How well do first-principles methods describe KBe4(BO3)3 (P2/c)?

Volume: calculated: r²SCAN 9.12 Å³/atom | expt.: 9.20 Å³/atom (293 K, diffraction)